First-principles data

According to HSE06 hybrid DFT, GeSi7 (space group P-4m2) (-4.5% uniaxial strain along [001], other dimensions held) has a calculated band gap of 0.53 eV.

At the DFT (PBEsol) level, Ge2Sc (space group Fmmm) shows a mean atomic volume of 18.0 Å³/atom.

According to PBEsol+DMFT, TiSnO (space group P3m1) (on the lattice of HfSnO) has a long-time d-shell moment in the paramagnet (maximum over sites) of 0.332 μB, a maximum instantaneous local moment of a d shell of 1.440 μB and a ratio of the quasiparticle effective mass to the band mass of 1.402.

At the SG4 level, Cl₃CsPb (space group I4/mcm, No. 140) shows a mean atomic volume of 35.0 Å³/atom. Experiment gives Cl3CsPb (Pm-3m) a volume of 35.22 Å³/atom (diffraction).